Calculated properties

formula	symmetry	case	method	remark	result	experiment
IrPt3GeSi3	Pm	-	DFT (PBE)	doubtful: it includes the strain energy of another functional's geometry	formation energy per atom -0.6 eV/atom	-
LiBaGaP₂ (lithium barium gallium phosphide)	I-4m2	+1% [001] uniaxial strain	PBE+D3	-	CBM effective mass 0.32 m0	-
V₂AsP₇	Cc	-	DFT (PBE)	-	lattice parameter a 5.325 Å; lattice parameter b 11.14 Å; lattice constant c 11.13 Å; β (conventional cell) 95.90 °	-
Ge₂SSe	-	2D sheet	SCAN	-	calculated minimum vertical band gap 1.239 eV	-
Ni	-	-	DFT-LDA	-	B0 260 GPa	bulk modulus 190 GPa (fcc)
PbZnS2	P3m1	-	r2SCAN meta-GGA	-	calculated VBM–CBM gap 1.0 eV	-
tetragonal SrSnO₃	-	(100) plane strained biaxially by -3%	DFT (PBEsol)	-	hole effective mass (harmonic mean over directions) 1.707 m0; ΔE vs. the undeformed cell 24.24 meV atom⁻¹; mean in-plane stress σ∥ (positive = tensile) -10.01 GPa	-
HfZrS4	-	sheet, +2% biaxial strain in its plane	DFT (PBEsol)	-	avg. NN distance rNN 2.550 Å; out-of-plane distance between the outermost atoms 2.839 Å; min. S–1NN distance 2.544 Å; maximum distance from S to its first-shell neighbors 2.566 Å	-
HgZn₂S₂Se	Imm2	-	PET-MAD-S 1.6 (machine-learned potential)	-	wavenumber of the lowest-lying optical phonon at the Brillouin zone centre (negative if imaginary) 25.67 cm-1	-
HfTe₂ (hafnium telluride)	P-3m1	+2.4% [0001] uniaxial strain	DFT-LDA	-	volume 28 Å³ per atom	-
TaNbO₅ (tantalum niobium oxide)	Pm	(010) plane strained biaxially by -1.2%	DFT (PBE)	doubtful	CBM effective mass 0.47 m0	-
InBP₂	P-4m2	-	revPBE	-	VRH shear modulus G 53.88 GPa; E_VRH 133.8 GPa; elastic stiffness c11 162.5 GPa; elastic stiffness c12 27.81 GPa; elastic stiffness c13 55.68 GPa	-
Pb₂ZrTiO₆ (lead zirconium titanium oxide)	P4mm	(001) plane strained biaxially by +0.8%	SevenNet-l3i5 (machine-learned potential)	-	ΔE vs. the undeformed cell 0.485 meV atom⁻¹; mean in-plane stress σ∥ (positive = tensile) 0.720 GPa	-
Mn₂P (manganese phosphide)	P-62m	spin-polarized, FM	AM05	-	formation energy per atom -0.6 eV/atom	-
BiSb (bismuth antimonide)	P6₃mc	-	DFT (PBEsol)	-	volume 40 Å³ per atom	-
intermetallic MnBi	P6₃/mmc	-	SevenNet-0 (machine-learned potential)	-	formation energy per atom 0.2 eV/atom	formation enthalpy -19.7 kJ/mol
GeSi2O6	C2	-	DFT (PBE)	-	crystal density 3.043 g/cm^3; avg. NN distance rNN 1.645 Å; lattice parameter a 8.806 Å; lattice parameter b 4.999 Å; lattice constant c 5.573 Å; β (conventional cell) 90.66 °	-
CdHg₅Sb₄ (cadmium mercury antimonide)	P-42m	-	BLYP	doubtful	density of states within about 0.2 eV of the Fermi energy 0.361 states/eV per atom	-
intermetallic Li₂PdIn	F-43m	external pressure of 5 GPa	r2SCAN+SOC	-	calculated VBM–CBM gap 0.0 eV	-
TiTaSi₂ (titanium tantalum silicide)	Pmm2	-	DFT-LDA	-	formation energy per atom -0.5 eV/atom	-
B2 MgAg	Pm-3m	-1.5% uniaxial strain along [110]	DFT (PBE)	-	wavenumber of the lowest-lying optical phonon at the Brillouin zone centre (negative if imaginary) 191.6 cm-1	-
LaScAl₂O₆ (lanthanum scandium aluminum oxide)	P-3m1	(10-10) plane strained biaxially by -0.5%	r2SCAN meta-GGA	-	hole effective mass (harmonic mean over directions) 1.766 m0; ΔE vs. the undeformed cell 0.426 meV atom⁻¹; mean in-plane stress σ∥ (positive = tensile) -1.159 GPa	-
Cd₄S₃Se	P3m1	-	Stillinger-Weber (force field)	-	volume 26 Å³ per atom	-
CuInS₂ (copper indium sulfide)	P6₃/mmc	-	HSE06 hybrid DFT	-	calculated VBM–CBM gap 2.0 eV	CuInS2 (chalcopyrite, I-42d): band gap 1.53 eV
TlNb₄O₅F	P4/mmm	-	SCAN	doubtful: it includes the strain energy of another functional's geometry	formation energy per atom -2.4 eV/atom	-
famatinite-type Ga₃AlAs₄	-	(100) plane strained biaxially by +1.5%	GFN1-xTB (tight binding)	-	ΔE vs. the undeformed cell 2.487 meV atom⁻¹; mean in-plane stress σ∥ (positive = tensile) 1.102 GPa	-
K₅RbS₆ (potassium rubidium sulfide)	Amm2	-4.5% biaxial strain in (100), no Poisson relaxation	DFT-LDA	-	calculated minimum vertical band gap 1.445 eV	-
CuAu-ordered InGaP2	P-4m2	-	PET-OMAD-S+D3(BJ) (machine-learned potential)	without LO-TO splitting	highest optical phonon frequency at Γ 345 cm-1	InGaP2 (alloy, F-43m): highest zone-centre phonon 372 cm⁻¹ (infrared transmission)
Mg₃ZnO₄ (magnesium zinc oxide)	Pm-3m	(001) plane strained biaxially by +2%	DFT (PBE)	-	crystal density 4.203 g/cm^3; avg. NN distance rNN 2.104 Å; min. O–1NN distance 2.104 Å; maximum distance from O to its first-shell neighbors 2.179 Å; strain along the (001) plane normal -1.510 %	-
Cd3Tl	R-3m	-	DFT (PBE)	-	crystal density 8.973 g/cm^3; avg. NN distance at the Tl site (12 neighbors) 3.345 Å	-
Sn₂PbSi (tin lead silicide)	Pmm2	(001) plane strained biaxially by -1.5%	DFT (PBE)	-	ΔE vs. the undeformed cell 2.829 meV atom⁻¹; mean in-plane stress σ∥ (positive = tensile) -0.912 GPa	-
Ba₂ScTaO₆ (barium scandium tantalum oxide)	P4/mmm	-	PBE0	-	calculated VBM–CBM gap 3.0 eV	Ba2ScTaO6 (Fm-3m): band gap 4.66 eV (powder, diffuse reflectance)